| crystal | space group | system | theory | remark | result | experiment |
|---|---|---|---|---|---|---|
| In5Al3P3As5 | Pm | - | r²SCAN+SOC | - | computed widest DOS gap near the Fermi level E_F 1.182 eV; computed electronic gap between occupied and empty levels 1.182 eV | - |
| MgHg2SSe2(010) surface | Cmc2_1 | 10.9 Å thick layer | HLE16 | - | IP 7.24 eV | - |
| CrRu2(100) surface | C2/m | 4.6 Å thick layer | v2-sregTM | - | DOS near E_F (about ±0.2 eV) 1.252 states/eV per atom | - |
| Ta2Ru | P4/mmm | (110) surface, 9.0 Å film | r²SCAN+SOC | - | DOS near E_F (about ±0.2 eV) 0.859 states/eV per atom | - |
| MgY2Te4 | I41/amd | Bi substituting for Te, 1 in 16 | PET-OMat-S (machine-learned potential) | - | ΔE_sub 2.32 eV | - |
| SrNi2Ga2 | P4/nmm | - | PBEsol | - | B_0 88 GPa | - |
| WPt12(001) surface | Im-3 | 11.1 Å thick layer | r²SCAN+D3(BJ) | - | computed band gap 0.00 eV | - |
| Hf2AlSi2(100) surface | Immm | 9.6 Å thick layer | r²SCAN+rVV10+SOC | - | surface energy per unit area 2.06 J/m^2 | - |
| ZrF4(001) surface | P2_1/c | 11.5 Å thick layer | WC | - | IP 9.64 eV | - |
| Hf2Mn3Ge | R-3m | - | AM05 | - | DOS near E_F (about ±0.4 eV) 1.157 states/eV per atom; near-E_F spin polarization 25.36 %; largest on-site spin moment 0.404 Bohr magnetons | - |
| Sr3PbTe4(110) surface | P4/mmm | 6.6 Å thick layer | r²SCAN+rVV10 | - | IP 4.84 eV | - |
| ferroelectric LiTaO3 | R3c | Ru atom occupying a Li lattice site (Ru_{Li}), substituted fraction x = 1/8 | vdW-DF2 | doubtful | net μ_spin per cell 0.391 Bohr magnetons; largest on-site spin moment 0.125 Bohr magnetons | - |
| HfTiSe2Te2 | P3m1 | P atom occupying a Te lattice site (P_{Te}) (site 2 of 4), substituted fraction x = 1/12 | vdW-DF2 | doubtful: it includes the strain energy of another functional's geometry | ΔE_sub 0.71 eV | - |
| Li3Ta3O8N | P-1 | pair in the close arrangement | r²SCAN+D3(BJ)-ATM | - | defect–defect interaction energy (negative if attractive) -1.794 eV | - |
| In2AlGa5P6Sb2 | Pm | - | r2SCAN | - | heat of formation -0.35 eV atom⁻¹ | - |
| MoRh | P4/mmm | (110) surface, 7.7 Å film | PBEsol | - | DOS near E_F (about ±0.2 eV) 1.093 states/eV per atom | - |
| YNi2Ga(10-10) surface | P6_3/mmc | 10.6 Å thick layer | GAM | doubtful | DOS near E_F (about ±0.2 eV) 0.754 states/eV per atom | - |
| TiCo2Al2 | - | (100)-oriented film, ~11 Å thick, outermost Al replaced by Ge | HSE06 | doubtful | E_vac − E_F 4.29 eV | - |
| BaPdGeSi2 | I4mm | - | r2SCAN | - | unit cell dimension a 4.452 Å; lattice parameter c 10.41 Å; calculated density 5.994 g/cc; average distance from each atom to its closest neighbor 2.671 Å; smallest interatomic separation 2.453 Å | - |
| Co2B | I4/mmm | - | r²SCAN+rVV10 | - | volume 9.3 Å³/atom | Co2B (I4/mcm): volume 8.85 Å³/atom (diffraction) |
| HgZn3Te4 | Pmm2 | - | r2SCAN | - | B_0 47 GPa | - |
| Co2Pt2NiAl | - | (010)-oriented film, thickness ≈ 7 Å, indices referred to the ordered cell, Fe substituted for the outermost Al | HSE06 | - | DOS near E_F (about ±0.2 eV) 0.263 states/eV per atom; near-E_F spin polarization -16.29 %; largest on-site spin moment 3.385 Bohr magnetons | - |
| TlOCl | - | S atom occupying a Cl lattice site (S_{Cl}) in a sheet, substituted fraction x = 1/8 | HSE06 | - | unit cell dimension a 3.686 Å; b lattice parameter 4.187 Å; vertical height h between the lowest and highest atoms 5.839 Å; average of the 2 shortest interatomic distances from the doping site 2.615 Å; areal strain based on area per atom 0.101 % | - |
| LaZnAl | Imm2 | (100) surface, 9.2 Å film | HSEsol+SOC | - | DOS near E_F (about ±0.2 eV) 0.533 states/eV per atom | - |
| CoTeI | - | neutral Te-on-I antisite in a sheet, 36-atom cell, from the pure elements | r²SCAN+rVV10 | doubtful: it includes the strain energy of another functional's geometry | ΔE_f 0.90 eV | - |
| Ti2PtAl3(10-10) surface | P6_3/mmc | 4.5 Å thick layer | HSE06 | doubtful: it includes the strain energy of another functional's geometry | surface energy per unit area 1.72 J/m^2 | - |
| CoNi4Al5 | C2/m | - | r²SCAN+rVV10 | - | heat of formation -0.63 eV atom⁻¹ | - |
| Sc2N(11-20) surface | P6_3mc | 9.6 Å thick layer | r²SCAN+D3(BJ) | doubtful: the cells may differ in a second way, such as a distortion that only some of them made, so their differences needn't come from the stated change | surface energy per unit area 2.01 J/m^2 | - |
| Cu3In(0001) surface | P6_3/mmc | 10.7 Å thick layer | r2SCAN | - | average distance from each atom to its closest neighbor 2.603 Å; height difference between the highest and lowest nuclei in the film 9.183 Å; smallest interatomic separation 2.528 Å | - |
| BaRhO6I(11-20) surface | P312 | 10.5 Å thick layer | r2SCAN | - | CBM depth below vacuum 4.48 eV | - |
| NbMo3S4Se4 | Cm | - | r²SCAN+D3(BJ) | - | average interlayer spacing 6.227 Å | - |
| Tl4PbTe3 | I4/mcm | Sb atom occupying a Te lattice site (Sb_{Te}) (8-fold site), substituted fraction x = 1/12 | r2SCAN | doubtful | ΔE_sub 1.40 eV | - |